Simulation summary

PET-OMAD-S (machine-learned potential) gives In4GaAs2Sb3 (Cm) (+1.5% biaxial strain in the (100) plane, other dimensions held) an energy relative to the unstrained cell of 4.633 meV/atom and a mean in-plane stress, positive in tension of 1.557 GPa.

LDA predicts that Pb2TiNbO6 (P4/mmm, tetragonal) has a density of states within about 0.2 eV of the Fermi level of 0.229 states/eV per atom.

r2SCAN gives MnO2 (P4_2nm, tetragonal) (at 4 GPa) a volume of 9.0 Å³ per atom. Measurements on MnO2 (P42/mnm) at ambient pressure find a volume of 9.25 Å³/atom (diffraction).

PBE predicts that ordered Hf0.5Zr0.5N (P4mm, tetragonal) (+2% biaxial strain in the (001) plane) (remark: doubtful) has a density of states within about 0.4 eV of the Fermi level of 0.314 states/eV per atom.

GLLB-SC gives monoclinic LiYO2 a mean electron effective mass of 0.53 electron masses.

HSE06@PBE predicts that HfSn3O8 (P-4m2) has a calculated band gap of 2.81 eV.

MS2 gives a 2D sheet of CuO (on the lattice of SnO) a work function of 4.51 eV.

PBE gives RuCo7 (Amm2, orthorhombic) (+2% uniaxial strain along [010], other dimensions held) (remark: doubtful) an energy relative to the unstrained cell of 4.822 meV/atom.